First-principles data

When Sr$_6$Pd$_3$P$_5$ in #8 is calculated with r2SCAN, the formation energy per atom is -1.10 eV/atom.
As measured, BiSCl (Pnma) has a formation enthalpy of -207.5 kJ/mol, or -0.7169 eV/atom (powder, 298 K, decomposition pressure measurements). We ran optB86b-vdW on BiSCl (bismuth sulfochloride) in #62 and found that its formation energy per atom is -0.78 eV/atom.